We ran r²SCAN on calcium hydroxide (Ca(OH)2) in P-3m1 and found that its unit-cell parameter c is 4.839 angstrom. Measurements on Ca(OH)2 (P-3m1) find c = 4.906 Å (hexagonal).

We ran r²SCAN on PdSn2 in I41/acd and found that its V/N is 22 Å³/atom. When it is measured, the volume is 21.37 Å³/atom (diffraction).